With PBEsol+D3(BJ), we obtain for a (001) slab of rock-salt zinc oxide in Fm-3m (d_slab = 6.4 Å) a computed minimum direct band gap of 2.635 eV. In the lab, bulk ZnO (P63mc) shows a band gap of 3.44 eV (0 K, direct). With HSE06@PBE, we obtain for a (110) slab of B1 lithium chloride (d_slab = 19.7 Å) a computed minimum direct band gap of 6.398 eV. In the lab, bulk LiCl (NaCl structure, Fm-3m) shows a band gap of 9.5 eV (approximate value). With HSEsol, we obtain for a (100) slab of orthorhombic Pb₂SSe in Pmn2₁ (d_slab = 8.6 Å) a computed minimum direct band gap of 1.648 eV. As measured, bulk PbS0.5Se0.5 (alloy, Fm-3m) has a band gap of 0.33 eV (300 K). With RPBE, we obtain for A-type Y2O3 in P-3m1 a computed minimum direct band gap of 4.346 eV. In the lab, Y2O3 (cubic, Ia-3) shows a band gap of 5.6 eV. With DFT-LDA, we obtain for a sheet of 1T-HfS2 in P-3m1 (1 layer) a computed minimum direct band gap of 1.845 eV. With GLLB-SC, we obtain for a (100) slab of monoclinic GeSi₄ in C2/m (H-terminated 16.9 Å slab) a computed minimum direct band gap of 1.553 eV. Calculations on trigonal MoSSe in P-3m1 with rVV10 yield a computed minimum direct band gap of 1.589 eV. With HSE, we obtain for a sheet of PbBi2Se4 in R-3m (2 layers) a computed minimum direct band gap of 0.936 eV. As measured, bulk PbBi2Se4 (R-3m) has a band gap of 0.32 eV. Calculations on orthorhombic Ca₂PbO₄ (calcium plumbate) in Pbam with r²SCAN yield a computed minimum direct band gap of 2.151 eV. Calculations on the (11-20) surface of GaAlPSb in P3m1 (6.2 Å film) with revPBE yield a computed minimum direct band gap of 0.885 eV. With HSE, we obtain for CeZrO2S2 in R3m a computed minimum direct band gap of 2.330 eV. Calculations on a (110) slab of orthorhombic Ga₂Cs₂Br₃Cl₃ in Fmm2 (d_slab = 7.5 Å) with GGA-PBEsol yield a computed minimum direct band gap of 2.563 eV.